Task: estimate the PET-OMAD-S (machine-learned potential) result for GeSiN2O (space group Cc).
Answer: V/N 12.9 Å³/atom

Task: estimate the SevenNet-l3i5 (machine-learned potential) result for ZrNbPb2O6 (space group P4/mmm).
Answer: E_form -2.15 eV/atom

Task: estimate the DFT (r2SCAN) result for Ti2HfPb3S9 (space group Cmmm).
Answer: E_form -1.04 eV/atom

Task: estimate the rigid-ion Morse (force field) result for BaSrZrSnO6 (space group F-43m) (-1.2% biaxial strain in the (001) plane).
Answer: strain energy per atom 4.769 meV atom⁻¹ and average in-plane stress (σxx + σyy)/2 (tensile > 0) -4.619 GPa

Q: What does revPBE give for PbMgNi4 (space group P-6m2) (under 10 GPa pressure)?
A: The V/N is 13.6 Å³/atom.

Task: estimate the Tersoff (force field) result for ordered Ge0.625Si0.375 (space group P3m1) (under 1.5 GPa pressure).
Answer: V/N 21.2 Å³/atom

Task: estimate the DFT (LDA) result for PbCdSeTe (space group R3m) (+3% uniaxial strain along [11-20]).
Answer: V/N 27.0 Å³/atom

Task: estimate the DFT-PBE result for Au3CsSe2 (space group P-3m1).
Answer: calculated minimum direct energy gap 2.431 eV

Experimentally, EuGe2 (hexagonal, EuGe2 type, P-3m1) has a density of 6.67 g/cm³ (pycnometry).
Task: estimate the DFT (LDA) result for EuGe2 (space group P6/mmm).
Answer: lattice parameter a 4.281 Å, c-axis lattice parameter 4.024 Å, ρ_calc 7.728 g/cm3, average nearest-neighbor distance ⟨dNN⟩ 2.710 Å, smallest first-neighbour distance of europium 3.187 Å and distance from Eu to its farthest first-shell neighbor 3.187 Å

Task: estimate the DFT-PBEsol result for ordered Hf0.25Zr0.75O2 (space group I-42m) (remark: doubtful).
Answer: hole eff. mass (directional harmonic avg.) 1.678 m_e

Task: estimate the PBE+D3(BJ) result for ordered In0.4Al0.6As (space group C2) (biaxially strained by +2% in the (001) plane).
Answer: calculated minimum direct energy gap 0.547 eV

Q: What does DFT-PBE give for ordered Sn0.5Si0.5O2 (space group Cmmm) (+1% [100] uniaxial strain)?
A: The distance from Si to its farthest first-shell neighbor is 1.874 Å and the ⟨ε⊥⟩ is -0.201 %.

Q: What does rev-vdW-DF2 give for h-boron nitride (space group P6_3/mmc) (+1.5% [0001] uniaxial strain)?
A: The strain energy per atom is 0.089 meV atom⁻¹ and the σ (uniaxial, tension positive) is 0.492 GPa.

Q: What does DFT-PBE give for Li9Ge4 (space group P6_3/mmc) (-2.4% [0001] uniaxial strain)?
A: The density of states within about 0.4 eV of the Fermi energy is 0.196 states/eV per atom, the strain energy per atom is 3.445 meV atom⁻¹ and the σ (uniaxial, tension positive) is -3.043 GPa.

When Tl3La (Pm-3m) is measured, a = 4.799 Å (experimental value quoted from Havinga et al. 1970).
Task: estimate the DFT-PBE result for L12 Tl3La.
Answer: lattice parameter a 4.900 Å, ρ_calc 10.61 g/cm3 and average nearest-neighbor distance ⟨dNN⟩ 3.465 Å

Task: estimate the PBE+D3 result for ordered Sn0.5Ge0.5O2 (space group Cmmm) (+1.2% [010] uniaxial strain) (remark: without LO-TO splitting).
Answer: ω_max(Γ) 726 cm-1

Task: estimate the PET-OMAD-S (machine-learned potential) result for Sb2AsPO10 (space group C2) (+1.5% [001] uniaxial strain, lateral dimensions fixed).
Answer: strain energy per atom 1.970 meV atom⁻¹ and σ (uniaxial, tension positive) 3.179 GPa

Q: What does revPBE give for skutterudite NiAs3?
A: The V/N is 18.9 Å³/atom.

Task: estimate the CHGNet 0.3.0+D3(BJ) (machine-learned potential) result for HfZrMo2O8 (space group P2/m).
Answer: bulk elastic modulus 239 GPa

Q: What does PET-MAD-S 1.6 (machine-learned potential) give for Ag2CuSn (space group Pmn21) (-1% biaxial strain in the (001) plane)?
A: The V/N is 17.2 Å³/atom.

Q: What does DFT-PBE give for alpha-titanium (space group P6_3/mmc)?
A: The density of states within about 0.2 eV of the Fermi energy is 1.094 states/eV per atom and the average vF is 2.709 10⁵ m/s.

Q: What does PBE+D3 give for Al2NP (space group R3m)?
A: The Voigt–Reuss–Hill shear modulus is 54.60 GPa, the Young's modulus (Voigt–Reuss–Hill average) is 141.1 GPa, the single-crystal elastic constant C11 is 180.8 GPa, the single-crystal elastic constant C12 is 76.46 GPa, the single-crystal elastic constant C13 is 57.85 GPa and the single-crystal elastic constant C33 is 282.3 GPa.

Task: estimate the DFT-PBE result for Sr2RuNbO6 (space group I4/m) (-0.5% biaxial strain in the (001) plane).
Answer: V/N 12.7 Å³/atom

Task: estimate the PET-OMAD-S (machine-learned potential) result for SiGe2C (space group P-6m2).
Answer: E_form 0.22 eV/atom